DFT (r2SCAN) predicts that Li$_{2}$BaAl$_{2}$O$_{2}$N$_{2}$ (space group P4$_{2}$/m) has a density of 4.13 g/cm³ and a cohesive energy of 5.04 eV/atom.

DFT (r2SCAN) predicts that Nb$_{3}$Ni$_{4}$P$_{4}$S$_{4}$ (space group R3m) has a volume of 16.2 Å³ per atom.

hybrid DFT (HSE06) gives W$_{3}$MoS$_{8}$ (space group P$\bar{6}$m2) a calculated least direct gap of 1.87 eV and a calculated band gap with spin-orbit coupling of 1.28 eV. In experiments on Mo0.25W0.75S2 (alloy, P63/mmc), the band gap is 2.27 eV (1 layer, 300 K, scanning tunnelling spectroscopy) and the optical gap is 1.9 eV (1 layer, reflectance contrast at room temperature).

DFT (r2SCAN) predicts that Ca$_{5}$Al$_{2}$Si$_{2}$N$_{8}$ (space group Pbcn) has a magnetic moment of 0.00 μB per atom.